DFT results

[r²SCAN] MnFeTi2O6 (R3): ΔH_f = -2.66 eV per atom
[LDA] hexagonal SnZnTe2 (P-6m2, No. 187): density of states N(E) averaged over approximately E_F ± 0.2 eV = 0.228 states/eV per atom
[GGA-PBE] monoclinic Ga3Al3As5Sb (Cm, No. 8), -1% biaxial strain in the (001) plane: harmonic mean of the directional hole effective masses = 0.133 m₀, total energy per atom referenced to zero strain = 2.242 meV atom⁻¹, mean in-plane stress σ_∥ (positive = tensile) = -1.444 GPa
[GGA-PBE] HfN (P63/mmc): atomic volume = 11.7 Å^3/atom [observed: HfN (Fm-3m): volume 11.53 Å³/atom (diffraction)]